{"compound": "Sc8Zr2ZnHg", "space_group": "I4/mmm, tetragonal", "system": "uniaxial [110] strain of +2%", "method": "PET-OMAD-S (machine-learned potential)", "cell volume per atom [Å³/atom]": 22.2}
{"compound": "BaLa2HfO6", "space_group": "R3, rhombohedral", "method": "PBEsol", "cell volume per atom [Å³/atom]": 16.5}
{"compound": "MgRh2B2", "space_group": "I4/mmm, tetragonal", "method": "r2SCAN+rVV10", "cell volume per atom [Å³/atom]": 11.5}
{"compound": "NaAl2S3I", "space_group": "Cm, monoclinic", "method": "PET-MAD-S 1.6 (machine-learned potential)", "cell volume per atom [Å³/atom]": 26.5}
{"compound": "InGaAl4N3P3", "space_group": "Cm, monoclinic", "system": "uniaxial [100] strain of +3%", "method": "r2SCAN", "cell volume per atom [Å³/atom]": 16.0}
{"compound": "zinc blende aluminum nitride", "system": "uniaxial [111] strain of -1.5%", "method": "PET-OMat-S (machine-learned potential)", "cell volume per atom [Å³/atom]": 10.5, "lab value": "unstrained AlN (P63mc): volume = 10.43 Å³/atom (diffraction)"}
{"compound": "In2Ga2NSb3", "space_group": "Cm, monoclinic", "system": "pressure: 3 GPa", "method": "r2SCAN", "cell volume per atom [Å³/atom]": 25.1}
{"compound": "Cs5K3S2Se2", "space_group": "Cm", "method": "PET-OMAD-S (machine-learned potential)", "cell volume per atom [Å³/atom]": 41.5}
{"compound": "MgCd2Hg2Se5", "space_group": "I-4m2, tetragonal", "system": "uniaxial [110] strain of -3.6%", "method": "r2SCAN", "cell volume per atom [Å³/atom]": 28.4}
{"compound": "stannite-type CuMn2InSe4", "space_group": "I-42m, tetragonal", "method": "SevenNet-0 (machine-learned potential)", "cell volume per atom [Å³/atom]": 25.6}
{"compound": "SrCu2O2", "space_group": "I4_1/amd, tetragonal", "system": "uniaxial [110] strain of +1.6%", "method": "rigid-ion Morse (force field)", "remark": "doubtful: it relaxed to a cell whose proportions differ from the given one's by over 8%", "cell volume per atom [Å³/atom]": 13.7}
{"compound": "TiRuIrAl", "space_group": "F-43m, cubic", "method": "BEEF-vdW", "cell volume per atom [Å³/atom]": 14.2}